{"compound": "LiScPd2", "space_group": "P4/mmm", "method": "WC", "DOS near EF (about ±0.4 eV) [states/eV per atom]": 0.364}
{"compound": "HfNi2Si2", "space_group": "I4/mmm", "system": "ε_[001] = -2%, uniaxial", "method": "r2SCAN", "unit-cell parameter a [angstrom]": 3.755, "c-axis length [angstrom]": 9.428, "theoretical density [g/cm³]": 8.797, "mean nearest-neighbour distance [angstrom]": 2.367, "d_min(Hf–first shell) [angstrom]": 2.890, "largest Hf–ligand distance in the first coordination shell [angstrom]": 3.013}
{"compound": "Be2Zn2TeSe3", "space_group": "Pm", "method": "r2SCAN+D3(BJ)-ATM", "hole effective mass (harmonic mean over directions) [m_0]": 0.357}
{"compound": "KYIn2I5Cl", "space_group": "P1", "method": "HSE06", "calculated bandgap [eV]": 3.48}
{"compound": "3R-tantalum(IV) selenide", "space_group": "R3m", "system": "pressurized to 4 GPa", "method": "r2SCAN+D3(BJ)", "average volume per atom [Å^3/atom]": 20.5, "experiment": "TaSe2 (P63/mmc) at ambient pressure: volume 21.67 Å³/atom (diffraction)"}
{"compound": "ZrTi3Cu4", "space_group": "P4mm", "method": "PBEsol", "E_form [eV atom⁻¹]": -0.13}
{"compound": "GaN", "space_group": "R3m", "system": "-1.6% biaxial strain in the (0001) plane", "method": "r2SCAN", "wavenumber of the lowest-lying optical phonon at the Brillouin zone centre (negative if imaginary) [1/cm]": 89.14, "mean electronic dielectric constant ε∞": 5.383, "direction-averaged n(0)": 2.320, "extraordinary minus ordinary refractive index": 0.049, "experiment": "unstrained GaN (P63mc): refractive index 2.32 (at 1550 nm); unstrained GaN (wurtzite, P63mc): electronic permittivity 5.47 (300 K)"}
{"compound": "Hg2GeSiSb4", "space_group": "I-4", "method": "MACE-MPA-0 (machine-learned potential)", "incompressibility [GPa]": 38}
{"compound": "TaNb3V2C3", "space_group": "P3m1", "method": "HSE06", "remark": "doubtful: it includes the strain energy of another functional's geometry", "E_form [eV atom⁻¹]": -0.62}
{"compound": "RuPt", "space_group": "P4/mmm", "method": "vdW-DF3-opt2", "wavenumber of the lowest-lying optical phonon at the Brillouin zone centre (negative if imaginary) [1/cm]": 161.0}
{"compound": "PbCl4 (tetrachloroplumbane)", "space_group": "I-42m", "system": "pressurized to 1.5 GPa", "method": "rVV10", "average volume per atom [Å^3/atom]": 27.2, "experiment": "PbCl4 (C2/c) at ambient pressure: volume 30.40 Å³/atom (150 K, diffraction)"}
{"compound": "H2CdO2", "space_group": "Cm", "system": "+2% isotropic strain within the (001) plane", "method": "BEEF-vdW", "strain energy [meV atom⁻¹]": 1.043, "mean in-plane stress (negative in compression) [GPa]": 0.995}
{"compound": "LiZr3", "space_group": "P6_3/mmc", "method": "PBEsol", "elastic stiffness constant C44 [GPa]": 26.27, "Poisson's ratio (Voigt–Reuss–Hill average)": 0.346, "polycrystalline P-wave velocity [km/s]": 4.368, "vt (polycrystal) [km/s]": 2.120, "Debye characteristic temperature from elastic data [K]": 259.4}
{"compound": "Mg2Cd2ZnTe5", "space_group": "Imm2", "method": "PBEsol", "electron effective mass m* [m_0]": 0.11}
{"compound": "Ta2Ni3Ir", "space_group": "R-3m", "method": "r2SCAN", "E_form [eV atom⁻¹]": -0.34}
{"compound": "LuWN3", "space_group": "R3c", "method": "PBEsol", "average volume per atom [Å^3/atom]": 11.8}
{"compound": "Br3F", "space_group": "Cmc2_1", "system": "pressurized to 6 GPa", "method": "SCAN+rVV10", "average volume per atom [Å^3/atom]": 21.4}
{"compound": "YPt3B", "space_group": "P4mm", "method": "PBEsol", "incompressibility [GPa]": 203, "experiment": "bulk modulus 185 GPa (synchrotron powder XRD in a diamond anvil cell with He)"}
{"compound": "half-Heusler TiCoAs", "method": "WC", "remark": "doubtful: it includes the strain energy of another functional's geometry", "E_form [eV atom⁻¹]": -0.86}
{"compound": "AgSbS", "space_group": "Pnma", "method": "PBEsol", "E_form [eV atom⁻¹]": -0.07}
{"compound": "La3NbO7", "space_group": "Cmcm", "method": "r2SCAN+D3(BJ)-ATM", "average volume per atom [Å^3/atom]": 14.9, "experiment": "volume 15.01 Å³/atom (diffraction)"}
{"compound": "TiLi2", "space_group": "P6/mmm", "method": "HSE06", "Debye characteristic temperature from elastic data [K]": 403.4}
{"compound": "ScInS2", "space_group": "R-3m", "method": "TASK", "remark": "doubtful", "electron effective mass m* [m_0]": 0.59}
{"compound": "Cd2HgZnTeSe2S", "space_group": "Pm", "method": "r2SCAN+D3(BJ)+SOC", "E_mix (ref. Cd2HgZnSe3S and Cd2HgZnTe3S, both Pmm2) [meV atom⁻¹]": 8.833}